DFT results

Crystal, experiment, Theory, Mean atomic volume [Å^3/atom]
hexagonal Gd2O3, Gd2O3 (Ia-3): volume = 15.70 Å³/atom (diffraction), HSE06, 14